- Cu15IrB16S32 in P-4: r2SCANh cell volume per atom 14.1 A^3/atom
- Cs2Pb2O3 in I41/a, #88: HSE06 cell volume per atom 36.7 A^3/atom
- MgZnSiO4 in Imma, #74: r²SCAN cell volume per atom 9.8 A^3/atom
- LiBi3SiO7 in P63: HSE06 cell volume per atom 13.7 A^3/atom
- beta-VO(PO4) in Pnma, #62: r²SCAN cell volume per atom 11.9 A^3/atom; vs measured: volume 11.87 Å³/atom (diffraction)
- AlPaBr6Cl2 in Pm: r²SCAN cell volume per atom 35.7 A^3/atom
- CuMgBeAlS4 in I-4, #82: r²SCAN cell volume per atom 18.3 A^3/atom
- La24AcAs23 in I4/mmm: r2SCAN+rVV10 cell volume per atom 26.4 A^3/atom
- Hf16Ta4TlC16Sb8 in C2/m, #12: r2SCAN+rVV10 cell volume per atom 17.1 A^3/atom
- KCuS4 in C2/c, #15: HSE06 cell volume per atom 25.0 A^3/atom
- CaHf3N5 in Cmcm, #63: r²SCAN cell volume per atom 12.8 A^3/atom
- Cu4Be in C2/m, #12: r²SCAN cell volume per atom 10.7 A^3/atom